First-principles data

r2SCAN+rVV10 run on Cr2In (I4/mmm) finished: V/N = 14.2 Å³ per atom
GGA-PBEsol run on FeIr5 (Cmmm), ε_[100] = -1.2%, uniaxial finished: V/N = 13.5 Å³ per atom
r²SCAN run on chalcopyrite MgSiN2 (I-42d), under 10 GPa finished: V/N = 10.0 Å³ per atom
r²SCAN run on La2Y2O4TeSe (Amm2) finished: V/N = 20.0 Å³ per atom
optB88-vdW run on In2Ga3BP6 (Pmm2) finished: V/N = 21.1 Å³ per atom
GGA-PBEsol run on Cd6S5Se (P31m) finished: V/N = 25.2 Å³ per atom
rVV10 run on AlBiSe3 (C2/m) finished: V/N = 29.6 Å³ per atom
revM06 run on Pb4Se2STe (Cmmm) finished: V/N = 30.4 Å³ per atom
PET-OMAD-S (machine-learned potential) run on MgHgSe2 (P-4m2) finished: V/N = 27.4 Å³ per atom
r²SCAN run on In3Al3Sb2As4 (P3m1) finished: V/N = 27.8 Å³ per atom
GGA-PBEsol run on CaCu (Pm-3m) finished: V/N = 21.3 Å³ per atom
rVV10 run on VS2 (P63mc) finished: V/N = 17.9 Å³ per atom
LDA run on tetragonal CHN (I4mm), at 4.5 GPa finished: V/N = 8.7 Å³ per atom
HSE run on β-HfMo2O8, ε_[100] = -1.5%, uniaxial finished: V/N = 13.0 Å³ per atom
r²SCAN run on β-ErH2 (Fm-3m), +1% biaxial strain in the (110) plane finished: V/N = 11.6 Å³ per atom; vs expt.: unstrained ErH2 (Fm-3m): volume = 11.20 Å³/atom (diffraction)
r2SCAN+SOC run on ZrPdIn2 (P4/mmm) finished: V/N = 19.7 Å³ per atom
GGA-PBEsol run on KBaBO3 (C2/m) finished: V/N = 15.1 Å³ per atom
HSE run on Ga3NPSb (P3m1), at 6 GPa finished: V/N = 18.5 Å³ per atom
LDA run on Ra2ZnTeO6 (Fm-3m) finished: V/N = 13.5 Å³ per atom
GGA-PBEsol run on B7N6Sb (R3m) finished: V/N = 7.5 Å³ per atom
HSE run on MgCd5S4TeSe (Cm) finished: V/N = 27.1 Å³ per atom
PET-OMAD-S+D3(BJ) (machine-learned potential) run on Bi3GaSe6 (R3m) finished: V/N = 24.7 Å³ per atom
PET-OMAD-S+D3(BJ) (machine-learned potential) run on SbTeS (P-1) finished: V/N = 25.2 Å³ per atom
r²SCAN run on TiRu3Al2 (Cmmm) finished: V/N = 13.6 Å³ per atom
GGA-PBEsol run on Rh4Au (I4/m) finished: V/N = 14.2 Å³ per atom
r2SCAN+D3(BJ) run on BiHAt2 (P63/mmc) finished: V/N = 29.9 Å³ per atom
r2SCAN-L run on ZrCoAs (F-43m), -1.2% (001) biaxial strain finished: V/N = 16.2 Å³ per atom
r²SCAN run on VW2C2 (Immm) finished: V/N = 11.1 Å³ per atom
CHGNet 0.3.0 (machine-learned potential) run on SrO2 (Cmcm) finished: V/N = 17.4 Å³ per atom; vs expt.: SrO2 (I4/mmm): volume = 13.76 Å³/atom (diffraction)
GGA-PBEsol run on Rb2InBiIBr5 (P1) finished: V/N = 39.9 Å³ per atom
r²SCAN run on Ba2AuSi (R3m) finished: V/N = 39.5 Å³ per atom
r²SCAN run on Sc2Ge2S7 (C2/m) finished: V/N = 23.3 Å³ per atom